| compound | space group | functional | a [Å] | lattice constant b [Å] | c lattice constant [Å] | observed |
|---|---|---|---|---|---|---|
| lanthanum nickel carbide (LaNiC2) | No. 38 | vdW-DF3-opt2 | 3.959 | 4.545 | 6.107 | a = 3.96, b = 4.564, c = 6.203 Å (orthorhombic Amm2, powder XRD, on the paper's own axes) |